DFT results

crystal & space group & case & method & remark & result & experiment \\
\hline
hexagonal ordered Sn$_{0.5}$Ge$_{0.25}$Si$_{0.25}$ & P6$_{3}$mc & Sb substitutional on Sn (next to 1 Ge and 3 Sn), 1 of 16 replaced & v2-sregTM & - & density of electronic states g(E) within roughly 0.4 eV on either side of the Fermi level 0.251 states/eV per atom & - \\
Co2PdSe4 & C2/m & - & r2SCAN & - & mean separation ⟨d⟩ between palladium and its 7 closest neighbors 2.656 Å; mean separation ⟨d⟩ between cobalt and its 7 closest neighbors 2.478 Å & - \\
chalcopyrite CdSnP2 & I-42d & W substituting for Sn, 1 in 8 & DD-RSH-CAM & - & computed widest band gap in the vicinity of the Fermi level 0.650 eV; computed energy gap between occupied and unoccupied states 0.650 eV; M$_{tot}$ per cell 2 μ_B; maximum local spin moment 1.074 μ_B & CdSnP2 (chalcopyrite, I-42d): band gap 1.16 eV (300 K, direct, undoped) \\
monoclinic Rb$_{2}$MoO$_{2}$S$_{2}$(001) & C2/c & 12.7 Å thick & sX-LDA & - & electron affinity (EA) 3.35 eV & - \\
rhombohedral Hf$_{2}$Ti$_{2}$VN$_{5}$ & R$\bar{3}$m & neutral missing N atom (next to 3 Ti and 3 V), 40-atom supercell, referenced to the pure elements & r2SCAN & - & formation energy E$_{f}$ 2.07 eV & - \\
orthorhombic Fe$_{2}$HfSi$_{2}$(010) & Pbcm & 6.9 Å thick & PBEsol & doubtful & density of electronic states g(E) within roughly 0.2 eV on either side of the Fermi level 0.526 states/eV per atom; spin polarization around the Fermi energy -1.19 %; maximum local spin moment 1.262 μ_B & - \\
monoclinic SrPb$_{2}$O$_{2}$Cl$_{2}$ & C2/m & neutral missing Pb atom, 28-atom supercell, referenced to the pure elements & rSCAN & doubtful: it includes the strain energy of another functional's geometry & formation energy E$_{f}$ 4.81 eV & - \\
tetragonal CsLiCdTe$_{2}$ & I$\bar{4}$m2 & - & HSE06 & - & computed band gap 2.38 eV & - \\
cubic ZrRhAs(110) & F$\bar{4}$3m & 8.5 Å thick & r2SCAN & - & ionisation energy 3.90 eV & - \\
PtVMoSe$_{6}$ & - & neutral missing Se atom (next to 2 Mo and 1 Pt) in a sheet, 27-atom host supercell & PBEsol & - & density of electronic states g(E) within roughly 0.4 eV on either side of the Fermi level 0.472 states/eV per atom & - \\
Co6Pd & I4/mmm & (100) surface, 6.3 Å film & PBEsol & - & net spin moment 1.55 Bohr magnetons per atom & - \\
orthorhombic tin monosulfide & Cmc2$_{1}$ & - & r2SCAN+rVV10 & - & V/N 24.7 A^3/atom & SnS (Pnma): volume 24.31 Å³/atom (diffraction) \\
tetragonal MnIr$_{8}$ & I4/mmm & neutral N in an interstitial position, Mn-rich environment, 27 atoms per supercell & mBEEF & doubtful: it includes the strain energy of another functional's geometry & formation energy E$_{f}$ 2.90 eV & - \\
tetragonal Sc$_{5}$Zn$_{4}$Al & P4/mmm & - & HSE06 & - & density of electronic states g(E) within roughly 0.2 eV on either side of the Fermi level 0.509 states/eV per atom & - \\
triclinic niobium trisulfide & - & Pb substitutional on Nb (site 1 of 2), 1 of 8 replaced & AK13 & - & computed widest band gap in the vicinity of the Fermi level 0.403 eV; computed energy gap between occupied and unoccupied states 0.000 eV & undoped NbS3 (P-1): band gap 1.0 eV (photoconduction edge) \\
tetragonal AlHfNbO$_{6}$(100) & P4$_{2}$nm & 4.7 Å thick & PBEsol & - & ionisation energy 7.58 eV & - \\
cubic Laves phase PrNi$_{2}$ & - & - & mBEEF & - & density of electronic states g(E) within roughly 0.4 eV on either side of the Fermi level 1.487 states/eV per atom; spin polarization around the Fermi energy 69.26 %; maximum local spin moment 2.207 μ_B & - \\
orthorhombic Ti$_{3}$TaGe$_{2}$Si$_{6}$ & C222 & neutral missing Si atom (14-fold site), 24-atom supercell, referenced to the pure elements & r2SCAN & - & formation energy E$_{f}$ 2.23 eV & - \\
tetragonal magnesium boron nitride & P4/mmm & Li substitutional on Mg (4-fold site), 1 of 24 replaced & PBEsol & - & substitution energy 1.50 eV & - \\
BaCaO2 & P-6m2 & - & optB88-vdW & - & computed band gap 2.65 eV & - \\
Ba2Sc2O5 & Cm & F substituting for O (4-fold site), 1 in 20 & evGW@r2SCAN & doubtful: the cell, or its vacuum, may be too small for this result & computed widest band gap in the vicinity of the Fermi level 2.068 eV; computed energy gap between occupied and unoccupied states 2.068 eV & - \\
tetragonal TaIr$_{4}$Al$_{5}$ & P4/mmm & - & PET-OMat-S (machine-learned potential) & - & Hill shear modulus 106.6 GPa; Hill Young's modulus E$_{H}$ 273.0 GPa; single-crystal elastic constant C11 364.2 GPa; single-crystal elastic constant C12 119.5 GPa; single-crystal elastic constant C13 154.1 GPa; single-crystal elastic constant C33 286.0 GPa & - \\
tetragonal Sr$_{2}$CoO$_{2}$Cl$_{2}$ & I4/mmm & neutral H in an interstitial position, 35-atom supercell, referenced to the pure elements & HSE06 & doubtful: it includes the strain energy of another functional's geometry & formation energy E$_{f}$ 2.00 eV & - \\
MgGa5 & C2/m & (110) surface, 7.3 Å film & LDA & doubtful: it includes the strain energy of another functional's geometry & E$_{surf}$ 0.53 J/m² & - \\
tetragonal AuCuSn & P4/nmm & - & OFR2 & doubtful & density of electronic states g(E) within roughly 0.4 eV on either side of the Fermi level 0.334 states/eV per atom & - \\
AlB2PAs2 & Imm2 & - & PET-OMat-S+D3(BJ) (machine-learned potential) & - & V/N 15.6 A^3/atom & - \\
ZrGaSe & P4/nmm & S substituting for Se, 1 in 8 & LDA & doubtful: it includes the strain energy of another functional's geometry & substitution energy -0.55 eV & - \\
orthorhombic Sr$_{2}$PdAuZn$_{2}$ & Pmc2$_{1}$ & - & r2SCAN+D3(BJ) & - & V/N 22.4 A^3/atom & - \\
orthorhombic ordered Mg$_{0.5}$Cd$_{0.5}$S(100) & Pna2$_{1}$ & 7.1 Å thick & HSE06 & - & ionisation energy 6.91 eV & - \\
hexagonal Pt$_{5}$In & P$\bar{6}$2m & Fe substitutional on Pt (next to 2 In and 10 Pt), 1 of 30 replaced & PBEsol & - & density of electronic states g(E) within roughly 0.4 eV on either side of the Fermi level 0.949 states/eV per atom; spin polarization around the Fermi energy -6.45 %; M$_{tot}$ per cell 4.507 μ_B; maximum local spin moment 3.249 μ_B & - \\
tetragonal La$_{2}$NBi(100) & P4/nmm & 9.5 Å thick & PET-OMat-S (machine-learned potential) & - & E$_{surf}$ 0.66 J/m² & - \\
orthorhombic Zr$_{2}$Zn$_{3}$(110) & Fdd2 & 7.7 Å thick & r2SCAN+rVV10 & - & density of electronic states g(E) within roughly 0.2 eV on either side of the Fermi level 0.887 states/eV per atom & - \\